Calculated properties

Task: estimate the hybrid DFT (HSE06) result for Y3Sb2Te in P-3m1.
Answer: density of states within about 0.2 eV of the Fermi level 0.275 states/eV per atom

Q: What does OFR2 give for CsRb2ReO4 in I-4?
A: The volume is 21.4 Å³/atom.

Q: What does mBEEF give for NbZrTi2N4 in Pmm2 (on the lattice of HfZrTi2N4)?
A: The density of states within about 0.2 eV of the Fermi level is 0.443 states/eV per atom.

Task: estimate the SevenNet-l3i5 (machine-learned potential) result for NiRh2Zr in P4/mmm.
Answer: formation energy -0.64 eV/atom

Task: estimate the hybrid DFT (HSE06) result for K4SiGeAs4 in I222.
Answer: theoretical smallest direct gap 1.841 eV

Q: What does hybrid DFT (HSE06) give for Na3AsS4 in I-43m?
A: The theoretical smallest direct gap is 2.845 eV.

Q: What does DFT (r2SCAN) give for Al4Rh3Ru in Pmmm?
A: The lattice constant a is 2.986 Å, the lattice constant b is 4.200 Å, the lattice constant c is 8.406 Å, the density is 8.155 g/cm³ and the mean distance to the nearest neighbour is 2.556 Å.

Task: estimate the r²SCAN+SOC result for CuSbTe in Pmn21.
Answer: theoretical band gap 0.00 eV

Task: estimate the DFT (r2SCAN) result for ScAl4As5 in I-4.
Answer: lowest optical phonon at the zone centre (negative if imaginary) 99.04 cm⁻¹, mean electronic relative permittivity 8.494, long-wavelength refractive index (mean over directions) 2.914 and birefringence (extraordinary less ordinary index) 0.003

Task: estimate the hybrid DFT (HSE06) result for TiSc3N4 in Cmmm.
Answer: elastic Debye temperature 949.8 K

Q: What does HSEsol give for CdRh5 in P4/mmm (uniaxial strain ε = +2.4% along [110])?
A: The volume is 14.1 Å³/atom.

Task: estimate the PET-MAD-S 1.6 (machine-learned potential) result for In3Al3P5Bi in P3m1.
Answer: bulk modulus 65 GPa

Q: What does DFT (LDA) give for GaRhCuTi in I-4m2 (lattice parameters set to TiIrRhGa values)?
A: The density of states within about 0.2 eV of the Fermi level is 1.000 states/eV per atom and the mean Fermi velocity is 1.776 10⁵ m/s.

Q: What does PET-MAD-S 1.6 (machine-learned potential) give for Al4V4Nb3Ta in Pmm2 (+1% (001) biaxial strain, out-of-plane dimension fixed) (remark: without LO-TO splitting)?
A: The highest zone-center phonon is 502 cm-1.

Task: estimate the hybrid DFT (HSE06) result for AuRbS in Cmcm.
Answer: theoretical band gap 2.96 eV

Q: What does DFT (r2SCAN) give for Co4N in Pm-3m (+3% (111) biaxial strain, out-of-plane dimension fixed)?
A: The lowest optical phonon at the zone centre (negative if imaginary) is 101.7 cm⁻¹.

Task: estimate the DFT (PBEsol) result for B7N4Sb3 in I-4m2.
Answer: lowest optical phonon at the zone centre (negative if imaginary) -35.49 cm⁻¹

Q: What does DFT (LDA) give for CO2 in C2/c?
A: The volume is 12.2 Å³/atom.
As measured, CO2 (Pa-3) has a volume of 14.82 Å³/atom (150 K, diffraction).

Q: What does DFT (r2SCAN) give for AlGa2In2As5 in I-4m2 (+1.6% (001) biaxial strain)?
A: The energy relative to the unstrained cell is 3.917 meV/atom and the mean in-plane stress, positive in tension is 1.542 GPa.

Task: estimate the PET-OMat-S+D3(BJ) (machine-learned potential) result for MgRbSb in P4/nmm.
Answer: bulk modulus 24 GPa

Q: What does DD-r²SCANH+SOC give for Ga2Zn2O5 in R3m (+3% (10-10) biaxial strain, out-of-plane dimension fixed)?
A: The theoretical smallest direct gap is 3.577 eV.

Q: What does DFT (PBEsol) give for CsRbInGaO4 in I-4 (at 9 GPa)?
A: The volume is 16.0 Å³/atom.

Task: estimate the DFT (r2SCAN) result for LaCuSi in P63/mmc (-4.5% uniaxial strain along [11-20]).
Answer: theoretical band gap 0.00 eV

Q: What does optB86b-vdW give for Fr2AsOCl3F2 in Cm (remark: doubtful: it includes the strain energy of another functional's geometry)?
A: The formation energy is -1.78 eV/atom.

Task: estimate the DFT (r2SCAN) result for Be4Te3Se in Amm2 (+1% (010) biaxial strain) (remark: without LO-TO splitting).
Answer: highest zone-center phonon 514 cm-1

Task: estimate the DFT (LDA) result for AuNbTi2 in P4/mmm (remark: doubtful: it includes the strain energy of another functional's geometry).
Answer: formation energy -0.28 eV/atom

Q: What does DFT (r2SCAN) give for CdZrMg in P4/nmm?
A: The density of states within about 0.2 eV of the Fermi level is 0.554 states/eV per atom, the Drude plasma energy (mean over directions) is 4.289 eV, the Drude plasma energy (in the basal plane) is 4.820 eV, the Drude plasma energy (along c) is 2.951 eV, the resistivity times mean free path, ρλ (mean over directions) is 15.65 10⁻¹⁶ Ω m² and the resistivity times mean free path, ρλ (in the basal plane) is 12.66 10⁻¹⁶ Ω m².

Task: estimate the rVV10 result for InGaSTe in P1.
Answer: volume 28.7 Å³/atom

Q: What does DFT (r2SCAN) give for In2Ir2La in I4/mmm?
A: The density is 11.26 g/cm³, the mean distance to the nearest neighbour is 2.796 Å, the lattice constant a is 4.549 Å, the lattice constant c is 10.73 Å and the mean distance from the In site to its 5 nearest neighbours is 2.649 Å.

Task: estimate the hybrid DFT (HSE06) result for PdNa3 in I4/mmm (remark: without LO-TO splitting).
Answer: highest zone-center phonon 168 cm-1

Task: estimate the HSE12 result for RhPt2Al3 in P4/mmm.
Answer: theoretical band gap 0.00 eV

Q: What does DFT (LDA) give for HgCdMgSe3 in Cm?
A: The formation energy is -0.62 eV/atom.